How well do first-principles methods describe Mn6Ni16P7 (Fm-3m)?

Volume. Calculations give 11.36 Å³/atom with DFT (PBE) and 11.21 Å³/atom with DFT (r2SCAN). In the lab it is 11.57 Å³/atom (diffraction).

Lattice constant a. Calculations give 10.96 Å with DFT (PBE) and 10.84 Å with DFT (PBEsol). Experiment gives 11.031 Å (diffraction).